Calculated properties

Compound & Space group & Case & Method & Remark & Result & experimental value \\
\hline
Y$_{3}$Sc$_{2}$ & R$\bar{3}$m & (11$\bar{2}$0) surface plane, 6.8 Å film & HSE06 & - & computed band gap 0.00 eV & - \\
ilmenite-type CaSnO$_{3}$ & - & (10$\bar{1}$1) surface plane, 18.2 Å film & PBEsol & - & electron affinity 2.93 eV & - \\
Mn$_{2}$FeSn & Cmcm & - & r²SCAN & - & magnetic moment 1.96 μB/atom & Mn2FeSn (alloy, P63/mmc): saturation moment per atom 1.045 μB (5 K, neutron powder diffraction) \\
LiAuH$_{2}$ & R$\bar{3}$m & (11$\bar{2}$0) surface plane, 11.0 Å film & HSE12 & doubtful: the k-points may have missed a band edge, or a crossing of bands & electron affinity 3.50 eV & - \\
BeCd3SeTe3 & Cm & - & HSE06 & - & density 5.563 g/cm³; mean distance to the nearest neighbour 2.576 Å; lattice constant a 16.17 Å; lattice constant b 4.390 Å; lattice constant c 7.641 Å; β of the conventional cell 117.2 ° & - \\
Ga2Al3PAs4 & R3m & neutral Al-on-P antisite, 70-atom cell & PBEsol & - & computed widest gap near the Fermi level 0.684 eV; computed gap between filled and empty levels 0.104 eV & - \\
PdNb$_{2}$S$_{6}$ & C2/m & - & r2SCAN+D3(BJ) & - & formation energy -1.03 eV/atom & - \\
CoTeS & - & B incorporated on the S sublattice in a sheet, 1 in 12 & LDA & doubtful: it includes the strain energy of another functional's geometry & substitution energy 2.63 eV & - \\
Y$_{4}$HfRh$_{5}$ & P4/mmm & (110) surface plane, 9.4 Å film & vdW-DF3-opt1 & - & density of states within about 0.2 eV of the Fermi level 0.709 states/eV per atom & - \\
Zr2RuZn & P4/mmm & Pt substituting for Ru, 1 in 8 & r²SCAN & - & substitution energy -0.37 eV & - \\
V9Cu & Cmmm & (010) surface, 5.9 Å film & r²SCAN & - & surface energy 2.60 J/m2 & - \\
ordered In$_{0.5}$Al$_{0.5}$As$_{0.5}$Sb$_{0.5}$ & Pmn2$_{1}$ & - & HSE06 & - & formation energy -0.34 eV/atom & - \\
Y$_{2}$OS$_{2}$ & P2$_{1}$/c & (001) surface plane, 13.4 Å film & HSE06 & - & computed smallest direct gap 3.641 eV & - \\
GaAl$_{6}$PAs$_{6}$ & R3m & neutral As-on-Al antisite (site 3 of 6), 42-atom cell & HSE06 & doubtful & computed widest gap near the Fermi level 0.704 eV & - \\
Sr2Ni4MgZn5 & Cmmm & - & r²SCAN & - & mean distance from Mg to its 8 nearest neighbours 2.694 Å & - \\
ZrNiInSe$_{3}$ & Cmcm & - & v2-sregTM & - & density of states within about 0.4 eV of the Fermi level 0.565 states/eV per atom & - \\
Co$_{3}$Pt$_{3}$Ni$_{2}$ & Immm & - & EAM (force field) & without LO-TO splitting & highest zone-center phonon 266 cm-1 & - \\
ordered MgS$_{0.5}$Se$_{0.5}$ & Pmmn & (010) surface plane, 5.3 Å film & optB86b-vdW & - & ionization potential 5.41 eV & - \\
trirutile ZnTa$_{2}$O$_{6}$ & - & Sc incorporated on the Ta sublattice, 1 in 8 & PBEsol & - & computed widest gap near the Fermi level 2.954 eV; computed gap between filled and empty levels 0.000 eV & undoped ZnTa2O6 (Pbcn): band gap 4.36 eV \\
orthorhombic MnAl$_{6}$ & - & Li incorporated on the Mn sublattice, 1 in 4 & optPBE-vdW & - & density of states within about 0.4 eV of the Fermi level 0.388 states/eV per atom & - \\
Sc$_{3}$Pt$_{2}$Au & P4/mmm & neutral Sc-on-Pt antisite, 24-atom cell & r²SCAN & - & mean outward shift of the defect site's first shell of neighbours 0.113 Å; largest shift of a host atom 0.341 Å & - \\
Sc$_{3}$PdGe$_{3}$ & C2/m & - & r2SCAN+rVV10 & - & density of states within about 0.4 eV of the Fermi level 0.435 states/eV per atom & - \\
Ti$_{2}$VMoC$_{4}$ & R3m & Hf incorporated on the Ti sublattice (site 1 of 2), 1 in 8 & r²SCAN & - & lattice constant a 3.049 Å; lattice constant c 29.87 Å; mean distance from the doped site to its 6 nearest neighbours 2.223 Å; change in volume per atom 1.663 % & - \\
Au5Cu2 & C2/c & - & PET-OMAD-S (machine-learned potential) & - & volume 15.5 Å³/atom & - \\